| compound | symmetry | theory | atomic volume [Å3/atom] | measured |
|---|---|---|---|---|
| MoNbP₃Ta | P3m1 | PBEsol | 15.0 | - |
| rocksalt BaTe | Fm3̄m | rSCAN | 44.0 | volume 42.62 Å³/atom (diffraction) |
| fcc Cu | - | PBE+D3 | 11.3 | volume 11.81 Å³/atom (diffraction) |
| ordered Hf₀.₅Ti₀.₅Ge | Pmma | optB88-vdW | 17.5 | - |